[r2SCAN meta-GGA] Li2CaZr2N4 [No. 166]: formation energy from the elements = -1.51 eV/atom
[r2SCAN+rVV10] RbLuO2 [P63/mmc]: average volume per atom = 16.1 A^3/atom [experimental value: RbLuO2 (R-3m): volume = 15.98 Å³/atom (diffraction)]